Calculated properties

Crystal & Symmetry & measured & Functional & Result \\
\hline
AuRh3Mn4 & I4/mmm, No. 139 & - & r2SCAN meta-GGA & largest atomic moment 3.92 μB; magnetisation 0.00 T; size of the spin polarisation at Fermi level 0.0 %; lead of parallel spins over the best other order -56 meV per magnetic atom \\
Ag3SrO4 & Pm-3n, No. 223 & - & r2SCAN meta-GGA & density 7.08 g/cm³; energy above competing phases -12 meV/atom; states at Fermi level 0.37 per eV per atom \\
CuCrO4 & Cmcm & - & r2SCAN+rVV10 & calculated band gap 0.62 eV \\
(C2Cl6)(Cl2)2(NH3)2 & P-3m1, No. 164 & - & r2SCAN+D4 & volume 22.1 Å³ per atom \\
PbSO3 & R3m, No. 160 & PbSO3 (P21/m): volume 14.77 Å³/atom (diffraction) & r2SCAN+rVV10 & volume 15.4 Å³ per atom \\
MnTl2F6 & P4/nmm, No. 129 & - & HSE06 hybrid DFT & net moment 0.00 μB per atom \\
TaNi2Ba3O9 & Cm, No. 8 & - & r2SCAN+U & density 6.85 g/cm³ \\
VFeO3 & Pnma, No. 62 & VFeO3 (phase not stated): saturation moment per atom 0.03 μB (4.2 K, at 11 kG, weak net moment, vibrating coil magnetometer) & r2SCAN meta-GGA & largest atomic moment 3.51 μB; magnetisation 0.00 T; lead of parallel spins over the best other order -71 meV per magnetic atom \\
MnSO5H & C2/c, No. 15 & - & PBE+U & volume 11.8 Å³ per atom \\
OsReTaHf & Pnma, No. 62 & - & DFT (PBE) & energy of formation -0.47 eV per atom \\
Fe5Zr & F-43m, No. 216 & - & r2SCAN meta-GGA & largest atomic moment 3.13 μB; magnetisation 1.68 T; size of the spin polarisation at Fermi level 34 %; lead of parallel spins over the best other order 218 meV per magnetic atom \\
double perovskite TaYSr2O6 & - & band gap 4.7 eV (powder, diffuse reflectance) & r2SCAN meta-GGA & calculated least direct gap 4.46 eV \\